Within TASK, 1T-Sc2CCl2 in P-3m1 (remark: doubtful) is found to have a hole effective mass (harmonic mean over directions) of 1.117 m0.

Within WC, tungsten(IV) oxide (WO2) in I41/amd is found to have an E_form of -1.86 eV atom⁻¹. In the lab, WO2 (P21/c) shows a formation enthalpy of -563 kJ/mol (298 K).

Within PET-OMat-S (machine-learned potential), La2Co17 in R-3m is found to have a G_VRH of 56.72 GPa, a polycrystalline Young's modulus (Hill) of 147.6 GPa, a C11 of 204.8 GPa, a C12 of 98.70 GPa, a C13 of 75.50 GPa and a C33 of 205.3 GPa.

Within HSE12, RbAuTeSe2 in C2/c is found to have a calculated direct band gap of 2.374 eV.

Within DFT-PBEsol, Ru2Te in P63/mmc is found to have a softest optical mode frequency at q = 0 (negative if unstable) of 95.80 1/cm.

Ba4Zr3O10 in I4/mmm was studied in SCAN (remark: doubtful: it includes the strain energy of another functional's geometry), where its E_form equals -3.60 eV atom⁻¹.

Within DFT (LDA), Y3FeIn5 in P-62m (remark: not the ground state) is found to have a cell volume per atom of 22.0 Å³/atom.

Sc3PtCu2Al3 in P-62m was studied in TPSS (remark: doubtful: it includes the strain energy of another functional's geometry), where its E_form equals -0.63 eV atom⁻¹.

Within DFT-PBEsol, Ni4Cu3 in I4/mmm is found to have a K0 of 201 GPa.

Within hybrid DFT (HSE06), TiNi6Ge6 in P6/mmm is found to have a net spin moment of 0.25 Bohr magnetons per atom.

L10-ordered PtFe (-0.8% biaxial strain in the (001) plane) was studied in optB88-vdW (remark: not the ground state), where its cell volume per atom equals 13.9 Å³/atom. When unstrained PtFe (P4/mmm) is measured, the volume is 13.80 Å³/atom (diffraction).

Within SCAN+rVV10, Lu3ZnN in P4/mmm (remark: doubtful: the cell isn't fully relaxed) is found to have an E_form of -0.89 eV atom⁻¹.